Computed values

With PBEsol, we obtain for monoclinic copper indium aluminum oxide (Cu3In2AlO6) (C2/m) (+3% (001) biaxial strain) a lattice parameter a of 11.90 angstrom, a b lattice parameter of 3.231 angstrom, a lattice parameter c of 9.094 angstrom, a crystallographic density Dx of 5.885 g cm⁻³, a ⟨dNN⟩ of 1.920 angstrom and a shortest Al–X distance (X in the first shell) of 1.905 angstrom. Experimentally, unstrained NaLuS2 (R-3m) has a volume of 21.49 Å³/atom (293 K, diffraction). Calculations on NaLuS2 (R-3m) (+3% uniaxial strain along [1-100]) with PBEsol yield a V/N of 21.5 Å³/atom. Calculations on AgSiF6 (P-1) with PET-MAD-S 1.6 (machine-learned potential) yield a ΔHf of -2.57 eV atom⁻¹. With PBEsol, we obtain for trigonal Al2PBi (P3m1) (+1.6% (11-20) biaxial strain) a lattice parameter a of 4.198 angstrom, a lattice parameter c of 20.90 angstrom, a crystallographic density Dx of 4.654 g cm⁻³, a ⟨dNN⟩ of 2.498 angstrom, a shortest P–X distance (X in the first shell) of 2.384 angstrom and a longest P bond length in the first coordination shell of 2.523 angstrom. With PBE, we obtain for trigonal MnCd2S2Se (P3m1) (same cell size and shape as Cd2ZnS2Se) a highest spin magnetic moment among all atomic sites of 4.323 μB. With PBEsol, we obtain for BaSrNiAsO6 (F-43m) (+1% uniaxial strain along [001]) (remark: doubtful) an average DOS within approximately ±0.2 eV of the Fermi level of 0.389 states/eV per atom. With MACE-MPA-0 (machine-learned potential), we obtain for Sr2TiRuO6 (I4/m) a V/N of 12.5 Å³/atom. With LDA, we obtain for SnGe (P63mc) (+1.2% biaxial strain in the (11-20) plane) a V/N of 28.7 Å³/atom. With AM05, we obtain for trigonal AuCu5Sn6 intermetallic (P-3m1) ([0001] axis strained uniaxially by -1.5%) an average DOS within approximately ±0.4 eV of the Fermi level of 0.320 states/eV per atom, an energy relative to the unstrained structure of 2.079 meV/atom and a uniaxial stress (tension positive) of -2.282 GPa. With PBEsol, we obtain for tetragonal lithium tantalum niobium oxide (Li2TaNbO6) (P4/m) (under 20 GPa) a conduction-band effective mass of 0.45 m_e. Calculations on monoclinic PdFeOSe (Pm) with r2SCAN yield a calculated band-gap energy of 0.00 eV. Calculations on Sr2HfSnO6 (P4/mmm) with PBEsol yield a V/N of 13.6 Å³/atom. Calculations on cubic ScTaReZn intermetallic (F-43m) with PBEsol yield an average DOS within approximately ±0.2 eV of the Fermi level of 0.636 states/eV per atom and an average band velocity magnitude at EF of 3.331 10⁵ m/s. Calculations on tetragonal TiMoPt3Co3 intermetallic (P-4m2) with LDA yield a total magnetic moment per atom of 0.11 μB per atom. Measurements on Ge (4-layer polytype, P63/mmc) at ambient pressure find a highest zone-centre phonon of 299 cm⁻¹ (powder, Raman). Calculations on hexagonal-diamond germanium (under 3 GPa) with optB88-vdW (remark: without LO-TO splitting) yield a highest-frequency Γ mode without LO–TO splitting of 289 cm⁻¹. Calculations on monoclinic gallium aluminum oxide (GaAlO3) (P21) with PBEsol yield a lattice parameter a of 5.614 angstrom, a b lattice parameter of 5.009 angstrom, a lattice parameter c of 5.672 angstrom, a crystallographic density Dx of 3.462 g cm⁻³, a ⟨dNN⟩ of 1.747 angstrom and a conventional unit cell angle β of 119.5 degrees. Calculations on cubic Ni21C6Sb2 (Fm-3m) with PBE yield a ΔHf of 0.10 eV atom⁻¹. Calculations on monoclinic yttrium scandium indium nitride (YSc4InN6) (Cm) (+1.2% shear, axes [010] and [001]) with PBEsol (remark: doubtful) yield a low-frequency dielectric constant of 56.7. Calculations on P-gold(I) bromide (-1.2% (001) biaxial strain) with r2SCAN+D3(BJ) (remark: doubtful) yield a directionally averaged hole effective mass (harmonic mean) of 0.713 m_e. Calculations on a sheet of HfZrN2Br2 (+6% uniaxial strain in its plane, at right angles to a shortest lattice vector, other dimensions held) with r2SCAN yield a directionally averaged hole effective mass (harmonic mean) of 1.443 m_e. With Stillinger-Weber (force field), we obtain for trigonal Zn3CdS3Te (P3m1) (remark: without LO-TO splitting) a highest-frequency Γ mode without LO–TO splitting of 444 cm⁻¹. Calculations on CdHgZnTe3 (Imm2) (+3% biaxial strain in the (001) plane) with r2SCAN yield a V/N of 33.6 Å³/atom. Calculations on orthorhombic hafnium zirconium oxide (Hf3ZrO8) (Amm2) (same cell size and shape as Hf3TiO8) with r2SCAN yield a conduction-band effective mass of 1.10 m_e. Calculations on Pb2HfZrO6 (P4/mmm) with PBEsol (remark: doubtful) yield a conduction-band effective mass of 0.26 m_e.